formula, method, Hill-averaged shear modulus GH [GPa], VRH-averaged elastic modulus E [GPa], elastic stiffness constant C11 [GPa], elastic stiffness constant C12 [GPa], elastic stiffness constant C44 [GPa], measured
c-BN, DFT (PBEsol), 389.7, 875.2, 792.8, 183.9, 459.7, "shear modulus = 399 GPa (zincblende, single crystal, Brillouin scattering), Young's modulus = 850 GPa (cubic, polycrystal, bulk, 100 nm indent depth, nanoindentation), C11 = 820 GPa, C12 = 190 GPa (cubic, 298 K), C44 = 480 GPa"